Simulation summary

DD-RSH-CAM with spin-orbit coupling gives tetragonal potassium magnesium indium chloride (KMg2InCl6) (P4/mmm, tetragonal) a computed DD-RSH-CAM minimum direct gap minus fundamental gap of 0.00 eV.
r²SCAN with spin-orbit coupling predicts that monoclinic Tl2AlTeI3 (P21, monoclinic) has a Rashba parameter at the conduction band minimum (r2SCAN) of 0.51 eV Å, a fraction of the CBM spin texture along a single axis (r2SCAN) of 52 %, a r2SCAN overall share of conduction-band-edge spins along a single axis of 52 % and a r2SCAN VBM valley splitting of 0.000 meV.
r2SCAN predicts that perovskite gadolinium scandium oxide has an average volume per atom of 12.5 Å3/atom. When GdScO3 (Pnma) is measured, the volume is 12.47 Å³/atom (diffraction).
r²SCAN+rVV10 predicts that rhombohedral calcium magnesium tin oxide (CaMgSn2O6) (R3, rhombohedral) has a conduction-band density of states effective mass of 0.34 m0, an electron effective mass in the lightest direction of 0.32 m0, a heaviest principal electron mass of 0.37 m0, an interband spacing to the next-higher band at the electron band edge of 4.02 eV, a hole DOS mass of 17.73 m0 and an effective hole mass m_h* along the direction of smallest mass of 5.25 m0.